Computed values

Task: estimate the DFT-PBE result for PdAuSn8 [C222] (+3% biaxial strain in the (100) plane).
Answer: direction-averaged in-plane stress σ_ip (positive for tension) 1.550 GPa

Q: What does SevenNet-l3i5 (machine-learned potential) give for VNbAs2Cl2 [No. 10]?
A: The formation enthalpy is -0.6 eV/atom.

Task: estimate the DFT-HSE06 result for La2O2Te [I4/mmm] (+1% biaxial strain in the (001) plane).
Answer: theoretical energy gap 2.8 eV

Task: estimate the DFT-PBEsol result for HfWN2 [No. 164] (+0.5% biaxial strain in the (10-10) plane).
Answer: theoretical energy gap 0.0 eV

Q: What does DFT-PBE give for AgCrS2 [R3m] (spins alternating (10-10) planes)?
A: The highest spin magnetic moment among all atomic sites is 2.961 μB.
When AgCrS2 (R3m) is measured, the ordered moment is 2.66 μB (for Cr, at 1.5 K, by neutron diffraction, on a powder).

Q: What does DFT-PBEsol give for CuCdScO3 [No. 156]?
A: The volume per atom is 12 Å3/atom.

Q: What does GW (G0W0 from LDA) give for CuAu-ordered Ga0.5Al0.5As (-1.5% biaxial strain in the (001) plane)?
A: The theoretical E_g^dir is 1.382 eV.

Q: What does DFT-PBE give for MgCd2ZnSe4 [I-4] (+2.4% biaxial strain in the (001) plane, other dimensions held)?
A: The m_e* is 0.10 m0.

Task: estimate the GFN1-xTB (tight binding) result for α-Si3N4 (at 3 GPa).
Answer: volume per atom 11 Å3/atom
In the lab, Si3N4 (P31c) at ambient pressure shows a volume of 10.49 Å³/atom (diffraction).

Task: estimate the DFT-r2SCAN result for YScInN3 [No. 156] (remark: doubtful).
Answer: hole effective mass (harmonic mean over directions) 0.441 m0

Q: What does DFT-PBEsol give for cubic BaTiO3 [Pm-3m] (+1% uniaxial strain along [110], other dimensions held) (remark: without LO-TO splitting)?
A: The highest optical phonon frequency at Γ is 464 cm^-1.
Experimentally, unstrained BaTiO3 (P4mm) has a highest zone-centre phonon of 519 cm⁻¹ (polycrystal, Raman).

Task: estimate the DFT-PBEsol result for Ba3ZrTi2O9 [P4/mmm] (-2.4% biaxial strain in the (001) plane).
Answer: cell parameter a 3.962 Å, c-axis lattice parameter 12.27 Å, calculated density 6.406 g/cm³, mean nearest-neighbor separation 2.142 Å, shortest Ti–neighbor distance in the first coordination shell 1.968 Å and longest center-to-vertex distance in the Ti coordination polyhedron 1.997 Å

Task: estimate the PBE+D3(BJ) result for γ-CuBr [F-43m] (started as I-4m2).
Answer: theoretical energy gap 0.5 eV
When it is measured, the band gap is 3.05 eV (zinc blende, 298 K).

Task: estimate the PET-MAD-S 1.6 (machine-learned potential) result for Mg3ScAg4 [P4/mmm] (P4/mmm order with 33% unlike pairs).
Answer: energy per atom referenced to the Im-3m atomic arrangement -21.29 meV per atom

Task: estimate the DFT-PBE result for ordered Ta0.5Nb0.5N [No. 174].
Answer: cell parameter a 5.231 Å, c-axis lattice parameter 5.831 Å, calculated density 10.88 g/cm³ and mean nearest-neighbor separation 2.088 Å

Q: What does DFT-PBE give for La3TiAl2O9 [No. 123] (-2% uniaxial strain along [110])?
A: The average lateral strain is 0.549 %.

Task: estimate the AM05 result for Mo2CoNiSi2 [No. 166].
Answer: theoretical energy gap 0.0 eV

Task: estimate the DFT-PBE result for VNbC2 [No. 227].
Answer: formation enthalpy -0.5 eV/atom

Q: What does revPBE+D3(BJ) give for LaGa2 [P6/mmm] (+1% biaxial strain in the (0001) plane, other dimensions held)?
A: The density of states N(E) averaged over approximately E_F ± 0.2 eV is 0.494 states/eV per atom, the mean carrier speed at the Fermi energy is 5.203 10⁵ m/s, the elastic strain energy is 2.956 meV per atom and the direction-averaged in-plane stress σ_ip (positive for tension) is 1.983 GPa.

Q: What does DFT-PBE give for Sr5Sb3O12 [No. 2] (+1.6% uniaxial strain along [010])?
A: The volume per atom is 15 Å3/atom.

Task: estimate the DFT-r2SCAN result for anatase HfO2 [No. 141].
Answer: theoretical energy gap 5.0 eV
Experiment gives HfO2 (phase not stated) a band gap of 5.8 eV.

Task: estimate the DFT-PBE result for orthorhombic Cu3AsS4.
Answer: longest center-to-vertex distance in the Cu coordination polyhedron 2.330 Å

Task: estimate the DFT-PBE result for HfSiC2 [No. 160] (remark: doubtful).
Answer: hole effective mass (harmonic mean over directions) 1.284 m0

Task: estimate the DFT-r2SCAN result for PdNiB [No. 31].
Answer: theoretical energy gap 0.0 eV